{"compound": "trigonal ordered Cd0.25Zn0.75S", "space_group": "P3m1", "system": "+1% (0001) biaxial strain", "method": "Stillinger-Weber (force field)", "V/N [Å³ per atom]": 21}
{"compound": "monoclinic AgGaSSe", "space_group": "C2", "system": "chemically ordered, C2", "method": "RPBE", "V/N [Å³ per atom]": 26}
{"compound": "bct In", "method": "PET-MAD-S 1.6 (machine-learned potential)", "V/N [Å³ per atom]": 26, "experiment": "volume 26.02 Å³/atom (diffraction)"}
{"compound": "rhombohedral O6PbSc2Sn", "space_group": "R3", "method": "MACE-MPA-0 (machine-learned potential)", "V/N [Å³ per atom]": 13}
{"compound": "monoclinic ordered HfW0.5Mo0.5N2", "space_group": "C2/m", "system": "at 1.5 GPa", "method": "DFT (PBEsol)", "V/N [Å³ per atom]": 11}
{"compound": "tetragonal ordered Ta2Mo0.5W0.5Co", "space_group": "P4/mmm", "system": "+2.25% (110) biaxial strain", "method": "EAM (force field)", "V/N [Å³ per atom]": 16}
{"compound": "orthorhombic ordered GaP0.5As0.5", "space_group": "Pmn21", "method": "SCAN", "V/N [Å³ per atom]": 21}
{"compound": "tetragonal CNNi8", "space_group": "P4/mmm", "method": "DFT (PBEsol)", "V/N [Å³ per atom]": 10}
{"compound": "monoclinic PdPtSi2", "space_group": "P21/m", "method": "DFT (PBEsol)", "V/N [Å³ per atom]": 15}
{"compound": "Cu4GaAl7", "space_group": "R3m", "method": "DFT (PBEsol)", "V/N [Å³ per atom]": 16}
{"compound": "tetragonal O6PbSrTi2", "space_group": "P4mm", "method": "SevenNet-l3i5+D3(BJ) (machine-learned potential)", "V/N [Å³ per atom]": 12}
{"compound": "α-AlLiO2", "method": "r2SCAN+D3(BJ)", "V/N [Å³ per atom]": 8, "experiment": "AlLiO2 (P41212): volume 10.43 Å³/atom (345 K, diffraction)"}
{"compound": "CoSi", "space_group": "Pmmn", "method": "DFT (PBEsol)", "V/N [Å³ per atom]": 11}
{"compound": "tetragonal Ag2Cu4Ni", "space_group": "I4mm", "system": "at 8 GPa", "method": "DFT (PBEsol)", "V/N [Å³ per atom]": 12}
{"compound": "tetragonal CGeO4", "space_group": "P4/nbm", "method": "DFT (PBE)", "V/N [Å³ per atom]": 8}
{"compound": "monoclinic ordered Cd0.625Hg0.375Te", "space_group": "Pm", "system": "Pm-ordered, unlike-pair fraction 46%", "method": "DFT (r2SCAN)", "V/N [Å³ per atom]": 35}
{"compound": "rhombohedral ordered In0.25Ga0.75P", "space_group": "R3m", "method": "GFN1-xTB (tight binding)", "V/N [Å³ per atom]": 23}
{"compound": "orthorhombic N2SiZn", "system": "at 15 GPa", "method": "DFT (r2SCAN)", "V/N [Å³ per atom]": 10}
{"compound": "Pb3ZrTi2O9", "space_group": "Pmm2", "system": "-1% biaxial strain in the (001) plane", "method": "DFT (PBEsol)", "V/N [Å³ per atom]": 13}
{"compound": "monoclinic ordered Na0.25Li0.75H2N", "space_group": "C2", "system": "at 1.5 GPa", "method": "DFT (PBEsol)", "V/N [Å³ per atom]": 8}
{"compound": "rock-salt CSi", "space_group": "Fm-3m", "method": "DFT (LDA)", "V/N [Å³ per atom]": 8, "experiment": "CSi (R3m): volume 10.33 Å³/atom (diffraction)"}
{"compound": "rhombohedral I6PbSn", "space_group": "R3", "system": "ε_[11-20] = -1.6%, uniaxial", "method": "rev-vdW-DF2", "V/N [Å³ per atom]": 41}
{"compound": "monoclinic Al2InN6Sc2Y", "space_group": "C2", "system": "ε_[010] = -1.6%, uniaxial", "method": "PET-OMAD-S (machine-learned potential)", "V/N [Å³ per atom]": 11}
{"compound": "tetragonal PbTiO3", "space_group": "P4mm", "method": "SevenNet-l3i5 (machine-learned potential)", "V/N [Å³ per atom]": 14, "experiment": "volume 12.67 Å³/atom (158 K, diffraction)"}